DFT results

| compound | space group | theory | volume [Å³/atom] | expt. |
|---|---|---|---|---|
| zinc diphosphide | I4$_{1}$22, tetragonal | r2SCAN+rVV10 | 18 | ZnP2 (P43212): volume = 19.82 Å³/atom (diffraction) |